Computed values

[r2SCAN+U+rVV10] KCr(C2O4)2·2H2O (C2/m) (remark: the magnetic order is undecided): highest magnetic moment on any atom = 2.43 μ_B, spontaneous magnetization = 0.00 T, energetic preference for ferromagnetism over the lowest-lying alternative ordering = 0.0 meV per magnetic atom
[hybrid DFT (HSE06)] Sm2BeB2O7 (P212121): D_calc = 6.16 g/cm3, formation energy ΔEcp relative to the most competing phases = 70 meV/atom
[DFT (r2SCAN)] K2CuO2 (Immm): formation energy per atom = -1.10 eV per atom
[r2SCAN+rVV10] Ca3Cu2O4I2 (I4/mmm): magnetic moment per atom = 0.00 Bohr magnetons per atom
[r2SCAN+rVV10] Tl2S (Fd-3m): formation energy per atom = -0.41 eV per atom [experimental value: Tl2S (anti-CdI2 type): formation enthalpy = -97 kJ/mol]
[r2SCAN+rVV10] TiRuO4 (I41md): highest magnetic moment on any atom = 0.95 μ_B, spontaneous magnetization = 0.00 T, abs(P(EF)) = 0.0 %, energetic preference for ferromagnetism over the lowest-lying alternative ordering = -128.6 meV per magnetic atom
[r2SCAN+D4] (PH3)(HF)2 (P1): magnetic moment per atom = 0.00 Bohr magnetons per atom
[r2SCAN+U] Co3V2O7(OH)2 (P-3m1): computed bandgap energy = 2.52 eV
[DFT (r2SCAN)] In4Sn3O12 (P-1): formation energy per atom = -1.83 eV per atom
[DFT (r2SCAN)] BaRu2O6 (P-31m): formation energy per atom = -1.61 eV per atom
[DFT (r2SCAN)] AgBa2AsO6 (I4/m): atomic volume = 13.7 Å³/atom
[r2SCAN+rVV10] AuTlAs (P21/c): G-modulus = 9.9 GPa, Young's modulus (Y) = 27.5 GPa
[rev-vdW-DF2] PbLuAuSe3 (C2/m): formation energy per atom = -0.89 eV per atom
[DFT (r2SCAN)] Tl5Nb2S4Br9 (Immm): magnetic moment per atom = 0.00 Bohr magnetons per atom
[DFT (r2SCAN)] Gd2UO5 (R-3m): magnetic moment per atom = 0.00 Bohr magnetons per atom
[r2SCAN+rVV10] InVBr3 (Cmcm): highest magnetic moment on any atom = 2.46 μ_B, spontaneous magnetization = 0.00 T, energetic preference for ferromagnetism over the lowest-lying alternative ordering = -140.4 meV per magnetic atom
[r2SCAN+U] LiVO2 (I41/amd): formation energy per atom = -2.46 eV per atom
[r2SCAN+rVV10] In2SiSe4 (I222): formation energy per atom = -0.53 eV per atom
[r2SCAN+D4] AuS2I (P-1): formation energy per atom = 0.00 eV per atom
[r2SCAN+rVV10] LaCoB (P4/nmm): D_calc = 6.51 g/cm3, formation energy ΔEcp relative to the most competing phases = -2 meV/atom, energy of cohesion = 5.54 eV per atom, DOS(EF) = 0.51 per eV per atom
[DFT-PBE] CrRh2Te4 (C2/m): formation energy per atom = -0.30 eV per atom
[hybrid DFT (HSE06)] K3TaSe4 (I-43m): computed minimum direct band gap = 2.84 eV
[DFT-PBE] TmCoNi3B4 (Pmn21) (remark: 4f levels left out): computed bandgap energy = 0.00 eV
[DFT (r2SCAN)] LaRhSb (P63/mmc): formation energy per atom = -1.08 eV per atom
[r2SCAN+U] Li2OsVO6 (Pnn2): atomic volume = 10.1 Å³/atom
[DFT (r2SCAN)] Na2BeCl4 (Fddd): D_calc = 2.02 g/cm3, energy of cohesion = 3.49 eV per atom
[DFT (r2SCAN)] Gd2Th4O11 (Cm): highest magnetic moment on any atom = 6.86 μ_B, spontaneous magnetization = 0.00 T, energetic preference for ferromagnetism over the lowest-lying alternative ordering = -1 meV per magnetic atom
[DFT (r2SCAN)] Pu2Mo3Si4 (P21/c): magnetic moment per atom = 1.06 Bohr magnetons per atom
[DFT (r2SCAN)] TmZn3 (Pnma): D_calc = 8.74 g/cm3, formation energy ΔEcp relative to the most competing phases = -10 meV/atom, DOS(EF) = 0.38 per eV per atom
[DFT (r2SCAN)] Lu2YO3F3 (P-3m1): magnetic moment per atom = 0.00 Bohr magnetons per atom
[r2SCAN+U] Fe2O3 (P-1): D_calc = 4.83 g/cm3 [experimental value: Fe2O3 (hematite, R-3c): density = 5200 kg/m³, or 5.2 g/cm³ (293 K)]
[r2SCAN+U] TbFeO3 (Pnma): formation energy per atom = -2.89 eV per atom [experimental value: formation enthalpy = -1384 kJ/mol (compiled experimental thermochemistry)]